First-principles data

## Sc$_{3}$RuSi$_{3}$ (#62)
r2SCAN results
modulus of rigidity (G): 77.4 GPa
Young's modulus: 193 GPa
negative ratio of transverse to axial strain: 0.25
density ρ: 4.44 g/cc
bulk modulus B: 127 GPa
universal elastic anisotropy index: 0.26

## Pt5Ge (C2/m)
r2SCAN results
modulus of rigidity (G): 52.7 GPa
Young's modulus: 147 GPa
negative ratio of transverse to axial strain: 0.40
density ρ: 18.9 g/cc
bulk modulus B: 236 GPa
universal elastic anisotropy index: 0.60

## CaMoF$_{5}$ (#14)
r²SCAN+U results
modulus of rigidity (G): 22.0 GPa
Young's modulus: 56.1 GPa
negative ratio of transverse to axial strain: 0.28
density ρ: 3.56 g/cc
bulk modulus B: 35.2 GPa
universal elastic anisotropy index: 6.1

## Y$_{2}$Zn$_{5}$Ge (#63)
r2SCAN results
modulus of rigidity (G): 58.1 GPa
Young's modulus: 143 GPa
negative ratio of transverse to axial strain: 0.23
density ρ: 6.55 g/cc
bulk modulus B: 87.9 GPa
universal elastic anisotropy index: 0.21

## Ga4GeSb2Se (I-42m)
r²SCAN+rVV10 results
modulus of rigidity (G): 34.6 GPa
Young's modulus: 86.5 GPa
negative ratio of transverse to axial strain: 0.25
density ρ: 5.39 g/cc
bulk modulus B: 57.7 GPa
universal elastic anisotropy index: 0.46

## Hg(NH$_{2}$)Cl (#51)
r²SCAN+rVV10 results
modulus of rigidity (G): 10.3 GPa
Young's modulus: 28.2 GPa
negative ratio of transverse to axial strain: 0.38
density ρ: 5.60 g/cc
bulk modulus B: 37.3 GPa
universal elastic anisotropy index: 2.0
experiment: Hg(NH2)Cl (phase not stated): density = 5.38 g/cm³ (298 K)

## Co$_{4}$PdAl$_{5}$ (#123)
r2SCAN results
modulus of rigidity (G): 108 GPa
Young's modulus: 269 GPa
negative ratio of transverse to axial strain: 0.25
density ρ: 6.61 g/cc
bulk modulus B: 176 GPa
universal elastic anisotropy index: 0.46

## CaPtSn (#62)
r2SCAN results
modulus of rigidity (G): 31.2 GPa
Young's modulus: 83.8 GPa
negative ratio of transverse to axial strain: 0.34
density ρ: 8.75 g/cc
bulk modulus B: 86.8 GPa
universal elastic anisotropy index: 0.51

## Pd2AuAl (P4/mmm)
r2SCAN results
modulus of rigidity (G): 49.2 GPa
Young's modulus: 134 GPa
negative ratio of transverse to axial strain: 0.37
density ρ: 12 g/cc
bulk modulus B: 166 GPa
universal elastic anisotropy index: 0.86

## LaY3Mg2 (P4/mmm)
r2SCAN results
modulus of rigidity (G): 21.8 GPa
Young's modulus: 54.6 GPa
negative ratio of transverse to axial strain: 0.25
density ρ: 4.14 g/cc
bulk modulus B: 36.8 GPa
universal elastic anisotropy index: 2.7

## ScZrGa$_{4}$ (#71)
r2SCAN results
modulus of rigidity (G): 54.7 GPa
Young's modulus: 139 GPa
negative ratio of transverse to axial strain: 0.27
density ρ: 6.59 g/cc
bulk modulus B: 98.4 GPa
universal elastic anisotropy index: 2.2

## pyrochlore Sc$_{2}$Si$_{2}$O$_{7}$
r2SCAN results
modulus of rigidity (G): 165 GPa
Young's modulus: 410 GPa
negative ratio of transverse to axial strain: 0.24
density ρ: 4.28 g/cc
bulk modulus B: 267 GPa
universal elastic anisotropy index: 0.13
experiment: density = 4.28 g/cm³ (pyrochlore); Sc2Si2O7 (beta (type C), C2/m): Young's modulus = 229 GPa (ceramic, 300 K, nanoindentation)

## Hf2RhAl3 (R-3m)
r2SCAN results
modulus of rigidity (G): 99.3 GPa
Young's modulus: 245 GPa
negative ratio of transverse to axial strain: 0.23
density ρ: 8.99 g/cc
bulk modulus B: 152 GPa
universal elastic anisotropy index: 0.02

## YCuC (#12)
r2SCAN results
modulus of rigidity (G): 37.8 GPa
Young's modulus: 101 GPa
negative ratio of transverse to axial strain: 0.34
density ρ: 5.95 g/cc
bulk modulus B: 96.0 GPa
universal elastic anisotropy index: 2.2

## LaFe$_{9}$Si$_{4}$ (#140)
r2SCAN results
modulus of rigidity (G): 63.8 GPa
Young's modulus: 162 GPa
negative ratio of transverse to axial strain: 0.27
density ρ: 6.61 g/cc
bulk modulus B: 115 GPa
universal elastic anisotropy index: 0.06

## LaAu$_{2}$(SO$_{4}$)$_{4}$ (#12)
r2SCAN results
modulus of rigidity (G): 24.0 GPa
Young's modulus: 59.1 GPa
negative ratio of transverse to axial strain: 0.23
density ρ: 4.46 g/cc
bulk modulus B: 27.5 GPa
universal elastic anisotropy index: 1.7